Calculated properties

r2SCAN run on intermetallic Li2PdAl (#216) finished: lattice parameter a = 6.0675 Å [experiment: a = 6.033 Å (diffraction)]
B3LYP-D4/C-PCM with no outer waters run on aqueous [Ni(H2O)6]²⁺, octahedral, triplet finished: highest ν_harm = 3821 cm⁻¹
rev-vdW-DF2 run on intermetallic Mo5Al22 (#43) finished: shortest Al-Al interatomic distance = 2.635 Å, closest Al-Mo contact = 2.628 Å
PBE0-D3(BJ)//ωB97X-D3(BJ) run on gaseous W(OH)2⁻, quartet, anion of: dihydroxotungsten (remark: the doublet is spin-contaminated, so the true gap may differ much) finished: electronic energy difference E(doublet) − E(quartet) = 0.42 eV
r2SCAN run on O vacancy in a Ti3AlC(001)/amorphous HfO2/Ti3AlC(001) stack, distance to the outermost electrode plane 5.3 Å, interface 2, in am-HfO2, coordination 4 Hf, sheet density 7.2×10¹³ cm⁻² (remark: one site in one model) finished: change in the electrode's Bader electron count caused by the defect = 0.01, minimum Hf–Hf separation across the vacancy = 3.28 Å
HSE06 run on P21/c monoclinic phase of ZrO2 with Sc dopants at 6.25% of cation sites and charge-neutralizing O vacancies at 1.56% of sites, relaxed lattice parameters and positions (zero stress), one Zr30Sc2O63 SQS, no configurational averaging (remark: not checked against measurements) finished: shortest pseudocubic lattice parameter = 5.154 Å, intermediate edge length of the pseudocubic cell = 5.189 Å, longest pseudocubic axis = 5.318 Å
r2SCAN on r2SCAN+rVV10 geometries run on (10-10) 180° domain wall decorated with a nitrogen vacancy in wurtzite AlN, zigzag inversion domain wall IDB*, defect charge +1, one defect in every 93 Å² of wall plane (remark: not checked against measurements; uncorrected for its images' field, which can attract the wall) finished: defect binding energy at the domain wall, where positive values favor binding = 0.220 eV, magnitude of the energy change of the defect from one domain to the other = 0.000 eV
LAK + Landauer transport run on N-terminated rock-salt TaN(111) / bcc Mo(110) junction, bottom-up sequence, lattice matching 5:6 (surface cells), largest strain 0.7%, in-plane rotation of close-packed rows 19° per successive crystal (remark: the same calculation in r2SCAN missed its lab check on sharp joins of pure metals; an idealized interface) finished: Sharvin-corrected specific resistance = 1.91 fΩ m², ⟨R⟩ for electrons incident from the bottom TaN = 77.5 %, electron reflection coefficient R (mean), top Mo side incidence = 66.2 %, Landauer G/A = 0.3772 ×10¹⁵ S/m²
r2SCAN-D4/SMD//B3LYP-D4 with no outer waters run on aqueous equilibrium [NbO(OH)4(H2O)]⁻ + C2H5NO2 ⇌ [NbO(C2H4NO2)(OH)3]⁻ + 2 H2O, ligand, in any protonation state: glycinate (remark: not checked against measurements, and ωB97M-V/SMD's mean absolute error on binding constants is 8.1 log units) finished: log K at 25 °C = 4.7
ωB97M-V/SMD//B3LYP-D4 run on oxidation of a model Si(100) site by H2O2 in water (Si-Si bond of SiHF-Si, edge of a Si10 cage with H caps), with 3 extra water molecules treated explicitly, 1 mol L⁻¹ etchant, oxidation via a multistep mechanism (remark: this method missed its lab check; the change with temperature is unreliable) finished: free energy of activation ΔG_act (80 °C, max. rise from reactants or any prior minimum) = 99.5 kJ mol⁻¹, common logarithm of the transition-state theory (TST) rate per bond per second in 1 molar etchant at 80 °C = -1.8
r2SCAN+rVV10 run on one Au atom on free-standing graphene with a six-atom hole (one ring) whose 6 rim atoms each carry one H (remark: not checked against measurements) finished: E_b for penetration through the sheet, from the landing site = 1.53 eV
RPBE//rev-vdW-DF2 run on Al(C2H5)3* dissociation into Al(C2H5)2* and C2H5* on the Al/Co-terminated CoAl(110) surface (remark: no saddle, as the path falls straight to the products) finished: maximum energy along the proposed reaction path, relative to the adsorbed reactant = 0.09 eV, barrier along the proposed path, relative to the gas-phase reactant = -0.16 eV
PBEsol run on C_i at the asymmetric 70° GB (10 -6 -4 1)/(8 -6 -2 -9), hcp Ru, 94 sites prescreened with a machine-learned potential, this one at rank 39 from the most stable, 0.99 solute atoms per square nanometre (remark: not checked against measurements) finished: energy of segregation from the most favorable bulk Ru site (negative for exothermic segregation) = -0.77 eV
r2SCAN run on amorphous 3:1:1 indium-gallium-zinc oxide, O atom (bonded to 2 In, 1 Ga and 1 Zn at 1.99 to 2.18 Å), quenched structure 1, no defects (remark: such values missed their lab check; a learned potential made the glass) finished: nuclear quadrupole coupling constant C_Q of ¹⁷O = 2.36 MHz, EFG asymmetry parameter η = 0.86
r2SCAN run on underdense amorphous InGaZnO4 of density 5.53 g/cm³, O atom (bonded to 2 In and 1 Zn; 2.88 Å from the defect) at an O vacancy holding one H (charge -1; as H on metal; the missing O was bonded to 1 Ga and 3 Zn; nearest metals Zn at 2.0 Å, Ga at 2.2 Å, Zn at 2.5 Å, Zn at 2.5 Å and Zn at 2.7 Å) (remark: not checked against measurements; a learned potential made the glass; it may ionize in a larger cell; metals trap two of the electrons, and in HSE06 such forms are almost never as stable as charge +1; without the cell's charged background, about 0.2 eV higher per unit of positive charge; with the core hole its sign may differ) finished: initial-state O 1s core-level binding energy shift relative to the O average in the defect-free film = -0.28 eV, initial-state contribution to the O 1s binding energy shift, referenced to the same atom with no defect present = 0.00 eV
r2SCAN+rVV10 run on F-terminated Si(100)-(2×1) (one F per dimer atom), Xe atom (no bond to the surface) of reacted XeF2 (split into Xe (with no bond to the surface) and 2 × F (on Si)), adsorbed at a surface density of 0.85 × 10¹⁴ per cm² (remark: other products may be lower) finished: height h above the top non-H atom of the adsorbate-free slab = 2.1 Å
rev-vdW-DF2 run on TiNI3 adsorbed on the N/Ti termination of TiN(100) finished: d(Ti_ads–N_surf), shortest = 2.01 Å, shortest bond from adsorbate Ti to surface Ti = 2.77 Å, d(I_ads–Ti_surf), shortest = 2.89 Å, d(N_ads–Ti_surf), shortest = 1.84 Å, length of the longest Ti-I bond within the adsorbed species = 2.98 Å, adsorbate Ti–N bond length = 1.75 Å
ωB97M-V//ωB97X-D3(BJ) run on the gas-phase ion-pair formation e⁻ + RhBr(CO)3 → RhBr(CO)2⁻ + CO⁺ + e⁻ (remark: not checked against measurements) finished: 0 K thermochemical threshold energy = 13.29 eV
HSE06 run on incorporated water (one molecule, as H2O or two hydroxyls) in amorphous In-Ga-Zn-O with [In]:[Ga]:[Zn] = 1:1:2, at a site beside a void where it rests at charge 0 as two hydroxyls, with O bonded to Ga at 1.89 Å, Zn at 2.05 Å, and O bonded to Ga at 1.91 Å, In at 2.11 Å, Fermi level at the conduction band minimum, against water vapour (remark: a learned potential made the glass; not checked against measurements, and a related check on crystals missed; without dispersion; one site in one model) finished: energy required to form the defect in charge state 0 = -1.10 eV
rev-vdW-DF2 run on Pd3Si (palladium silicide) (#62) (remark: counts from a falsely ferromagnetic state of an element) finished: enthalpy of formation at 298 K (harmonic approximation) = -0.586 eV/atom
r2SCAN run on cubic boron nitride, cobalt atom occupying a boron lattice site, ground-state configuration in each charge state (remark: not checked against measurements) finished: lowest principal value of the elastic dipole tensor for q = +1, E_F = E_VBM (positive = expansive) = 15.3 eV, P_2 (principal elastic dipole components ordered P_1 ≤ P_2 ≤ P_3, positive = expansive), q = +1, E_F = E_VBM = 15.5 eV, maximum eigenvalue of the elastic dipole tensor P_ij for q = +1 and E_F = E_VBM (positive = expansive) = 25.9 eV
PBE0-D3(BJ) run on gaseous Mo(C4H6)(CO)4, C4H6: butadiene finished: shortest centre–ligand Mo–C bond length = 1.988 Å, d_max(Mo-C), center to ligand = 2.425 Å, partial charge on the central Mo from IAO population analysis = 0.39 e, q(Mo) of the central atom from Bader analysis = 1.30 e
HSE06 run on an O vacancy near the interface of amorphous HfO2 on amorphous In3GaZn2O8, 2.8 Å into the amorphous In3GaZn2O8 from interface 2, total charge +1, reaction: H in the O vacancy → the vacancy + H on a nearby anion (remark: one path at one site in one model; the products have a lower arrangement; not checked against measurements) finished: activation energy for the reverse reaction, E_a,r = 0.96 eV
PBEsol run on H at the coincidence interface of Ir(111) with Ti-terminated TiN(111), one solute atom per 1.02 nm², matched at 16:13 surface cells, rotated by 13.9°, TiN strained by 0.8% and 0.8% (remark: the same calculation in r2SCAN missed its lab check; an idealized interface, with no sites tried inside the TiN; the conductor would break within itself first) finished: solute-induced change in the work of separation per solute atom in the Rice-Wang model, solute on the TiN side after fracture (negative = embrittling) = -1.48 eV